Measurements on unstrained CoFe (Pm-3m) find a volume of 11.66 Å³/atom (diffraction). Calculations on B2 CoFe (Pm3̄m) (-1.2% biaxial strain in the (001) plane) with PBEsol yield a cell volume per atom of 10.9 Å³/atom.
Calculations on SrPd₂As₂ (I4/mmm) (+1% biaxial strain in the (001) plane) with PET-OMat-S (machine-learned potential) yield a cell volume per atom of 20.6 Å³/atom.
With r2SCAN+D3(BJ), we obtain for In₄S₃Te₃ (C2/m) (at 3 GPa) a cell volume per atom of 25.4 Å³/atom.
Calculations on Ga₃PAs₂ (Imm2) with PET-OMAD-S (machine-learned potential) yield a cell volume per atom of 21.8 Å³/atom.